formula, symmetry, case, theory, remark, ΔHf [eV per atom], experiment
Ca2CeIn9, I4/mmm, -, PBEsol, -, -0.38, -
C4H3ClN2, P21/c, -, r2SCAN+D3(BJ), doubtful: it includes the strain energy of another functional's geometry, -0.03, -
Zn4GeSTe4, I4mm, -, SevenNet-0 (machine-learned potential), doubtful: it relaxed to a cell whose proportions differ from the given one's by over 8%, -0.27, -
Ta3Cu2, I4/mmm, -, HSE06, doubtful: it includes the strain energy of another functional's geometry, 0.04, -
Mg6ZnAl, Cmmm, Cmmm order, vdW-DF2, doubtful: it includes the strain energy of another functional's geometry, -0.03, -
CdV2O4, Cmcm, -, HSE06, not the ground state; doubtful: it relaxed to a cell whose proportions differ from the given one's by over 8%, -2.23, -
Ba2SnTe3, C2/c, -, r2SCAN, -, -1.46, -
PdCu, Pnma, -, mBEEF, doubtful: it includes the strain energy of another functional's geometry, -0.11, PdCu (Pm-3m): formation enthalpy = -25.3 kJ/mol
Bi2Sb4O8BrCl, I4/mmm, -, AM05, -, -1.27, -
Sr2CaAl7, P-4m2, -, MACE-MPA-0 (machine-learned potential), -, -0.17, -
SnPt2S2Se4, P-3m1, -, TPSS, doubtful: it includes the strain energy of another functional's geometry, -0.36, -
Ga6P2BiSb3, P3m1, -, PBEsol, -, -0.10, -
Y3Sb2Bi, P-3m1, -, r2SCAN, -, -1.32, -
TaW3Ir2, Cmmm, -, optPBE-vdW, -, -0.20, -
NaAgBaFeV2O8, P3m1, -, r2SCAN, -, -2.26, -
CsCN, Pmmn, -, PET-MAD-S 1.6+D3(BJ) (machine-learned potential), -, -0.43, CsCN (Pm-3m): formation enthalpy = -27 kcal/mol (298 K)
Mn4GaTl, Cmmm, -, LDA, doubtful: it includes the strain energy of another functional's geometry, 0.21, -
NbCr3Al2C2, P3m1, -, SCAN, doubtful: it includes the strain energy of another functional's geometry, -0.14, -
ScSn2N3, P-3m1, -, r2SCAN, -, -0.22, -
MgTi2O4, Fd-3m, -, PBEsol, doubtful, -2.89, -
SrSiOSe2, P212121, -, r2SCAN, -, -2.04, -
HfCuGa, P-62m, -, r2SCAN, -, -0.43, -
YGe3O6H3, R3m, -, MACE-MPA-0 (machine-learned potential), -, -1.54, -
VSn2O6, P42/mnm, -, r2SCAN, not the ground state, -2.13, -
ScGaAlN3, P3m1, -, LDA, -, -1.36, -
Tl2Te5, Cmc21, -, rev-vdW-DF2, -, -0.04, -
Nb3WFe2, P4/mmm, -, MACE-MPA-0 (machine-learned potential), -, -0.02, -
Ti3IrPd2Ge2Si, Amm2, -, SCAN, doubtful: it includes the strain energy of another functional's geometry, -0.89, -
Pt6HfGe4, P-6m2, -, HSE06, -, -0.65, -
Co5Fe2, C2/m, -, N12, doubtful: it includes the strain energy of another functional's geometry, 0.04, -
orthorhombic SrCuO2, -, -, PBEsol, doubtful, -1.67, -
Mn3Pd5, P2/m, -, PBEsol, -, -0.21, -